Simulation summary

compound	space group	case	lab value	functional	remark	formation enthalpy [eV atom⁻¹]
ZnSiBi2	R3m	-	-	MACE-MPA-0 (machine-learned potential)	-	0.25
Pb₂HfNbO₆	No. 87	-	-	GGA-PBE	-	-2.27
AlTiO3	P3m1	-	-	LDA	doubtful: it includes the strain energy of another functional's geometry	-3.09
GeBi₂Te₄	-	isolated sheet	-	vdW-DF-C09	-	-0.14
InGa₂Al₃As₂P₄	No. 1	-	-	GGA-PBEsol	-	-0.42
In₄Al₂P₃Sb₃	No. 8	-	-	PBE+D3	doubtful: it includes the strain energy of another functional's geometry	-0.20
GeSiO₄	No. 164	-	-	MACE-MPA-0+D3(BJ) (machine-learned potential)	-	-2.28
PdCuIn	No. 156	-	-	LDA	doubtful: it includes the strain energy of another functional's geometry	-0.18
Nb₂O₅	No. 139	-	Nb2O5 (phase not stated): formation enthalpy -455.2 kcal/mol (298 K, combustion calorimetry)	GGA-PBE	-	-2.54
SnGe₂SiO₈	No. 3	-	-	SevenNet-l3i5 (machine-learned potential)	-	-1.79
MgSnO₂	No. 99	-	-	PBEsol+D3	doubtful: it includes the strain energy of another functional's geometry	-1.83
tetragonal BaFe2As2	I4/mmm	-	-	SevenNet-l3i5 (machine-learned potential)	-	-0.59
In₂GaAsSb₂	No. 156	-	-	GGA-PBE	-	-0.15
4H-ZnS	-	started as P63mc (form 2)	ZnS (F-43m): formation enthalpy -206 kJ/mol, or -1.07 eV/atom (298 K, thermochemical tables)	LDA	doubtful: it includes the strain energy of another functional's geometry	-0.90
Nb₂Se₃	No. 11	-	-	r²SCAN	-	-1.00
PtNiGe	No. 31	-	-	PET-OMat-S (machine-learned potential)	-	-0.30
K2RbScCl6	Fm-3m	-	-	PET-MAD-S 1.6 (machine-learned potential)	-	-2.29
Zr₂S₃Se	No. 164	-	-	optB88-vdW	doubtful: it includes the strain energy of another functional's geometry	-1.56
BiO₂	No. 136	started as rutile	-	r²SCAN+rVV10	-	-1.13
LiCoAs	No. 129	-	-	GGA-PBE	-	-0.49
Sc3B5N8	P3m1	-	-	r²SCAN+D3(BJ)	-	-0.51
LiAuCl₂	No. 123	-	-	r²SCAN	doubtful: it includes the strain energy of another functional's geometry	-0.76
Hf₇NbC₄	No. 160	-	-	SevenNet-l3i5 (machine-learned potential)	-	-0.72
Zn₇SeTe₆	No. 166	-	-	LDA	-	-0.20
SnGeO₄	No. 65	-	-	GGA-PBEsol	doubtful: it includes the strain energy of another functional's geometry	-1.71
NaCaFeF₆	No. 163	-	-	PBE+U	-	-3.30
Na2NbSbO6	R-3	R-3 order with 0% unlike pairs	-	MACE-MPA-0 (machine-learned potential)	-	-2.19
TaNb₂N₃	No. 164	-	-	SevenNet-0 (machine-learned potential)	-	-0.92
MnCd2S3	I-4m2	-	-	MACE-MPA-0 (machine-learned potential)	-	-0.63
Sc2InAl2N5	R-3m	-	-	GGA-PBE	doubtful: it includes the strain energy of another functional's geometry	-1.29
Re₃Mn₃In₂C₂	No. 99	-	-	GGA-PBE	not the ground state; doubtful: it includes the strain energy of another functional's geometry	0.25
MnCo3P4O16	Pm	-	-	PBE+U	-	-2.17